Within PBEsol, monoclinic In5P2As2Sb (Cm, monoclinic) (+0.8% [100] uniaxial strain) is found to have a lowest zone-center optical phonon frequency (negative if imaginary) of 38.77 cm-1.
rhombohedral TaLaMg2O6 (R-3, rhombohedral) was studied in HSE06, where its calculated E_g equals 5.89 eV.
H2ScBr5 (P1) was studied in PET-OMat-S+D3(BJ) (machine-learned potential), where its incompressibility equals 12 GPa.
Ti2ZrVGe2 (P-4m2) (-0.5% biaxial strain in the (001) plane) was studied in PBEsol, where its DOS within ~0.2 eV of E_F equals 0.857 states/eV per atom, its E_strain equals 0.633 meV per atom and its half-trace of the in-plane stress tensor (compression negative) equals -1.345 GPa.
ZnThBr6 (C2/m) was studied in r²SCAN+rVV10, where its calculated E_g equals 3.17 eV.
Within WC, orthorhombic AuPdRuV (Pmmm, orthorhombic) (remark: doubtful) is found to have a DOS within ~0.2 eV of E_F of 0.893 states/eV per atom, an average v_F of 2.853 10⁵ m/s, a spin polarization ratio near the Fermi energy of 55.95 % and a highest spin magnetic moment among all atomic sites of 1.000 μ_B.
Within HLE17, cubic AlCuNiW (F-43m, cubic) is found to have a DOS within ~0.2 eV of E_F of 1.107 states/eV per atom and an average v_F of 2.312 10⁵ m/s.
Within LDA, rhombohedral Zn2HgMgS4 (R3m, rhombohedral) (under biaxial strain of -1.2% in the (0001) plane) is found to have an E_strain of 2.364 meV per atom and a half-trace of the in-plane stress tensor (compression negative) of -1.521 GPa.
tetragonal RhLaAs (I4_1md, tetragonal) (under biaxial strain of -1.5% in the (001) plane) was studied in SOGGA, where its DOS within ~0.2 eV of E_F equals 0.530 states/eV per atom, its E_strain equals 3.325 meV per atom and its half-trace of the in-plane stress tensor (compression negative) equals -1.642 GPa.
Within rVV10, orthorhombic HgSe (Pnma, orthorhombic) (under biaxial strain of -2.25% in the (100) plane) (remark: without LO-TO splitting) is found to have a highest optical phonon frequency at Γ of 186 cm-1. Experiment gives unstrained HgSe (F-43m) a highest zone-centre phonon of 133 cm⁻¹ (90 K, Raman scattering).
Within BEEF-vdW, NdFeSi3 (Fmm2) is found to have an average volume per atom of 16.4 Å3/atom.
phase III KNO3 was studied in vdW-DF-cx, where its average volume per atom equals 15.1 Å3/atom. When it is measured, the volume is 15.92 Å³/atom (diffraction).
rhombohedral ZnCd3SeTe3 (R3m, rhombohedral) was studied in HSE06, where its a-axis lattice constant equals 4.489 Å, its unit-cell parameter c equals 44.11 Å, its theoretical density equals 5.593 g/cc and its mean nearest-neighbour (NN) spacing equals 2.697 Å.
Within GAM, tetragonal TlLi2SbO4 (I-42m, tetragonal) (lattice fixed to that of Li2TlAsO4) is found to have a static dielectric constant of 11.4.
trigonal AlInCaCl6 (P312, trigonal) was studied in PBEsol, where its formation energy from the elements equals -1.70 eV atom⁻¹.
hexagonal ZnTe (P6_422, hexagonal) was studied in bond-order (force field) (remark: doubtful: it relaxed to a cell whose proportions differ from the given one's by over 8%; without LO-TO splitting), where its highest optical phonon frequency at Γ equals 252 cm-1. As measured, ZnTe (zinc blende, F-43m) has a highest zone-centre phonon of 177 cm⁻¹ (single crystal, 300 K, off-resonance Raman).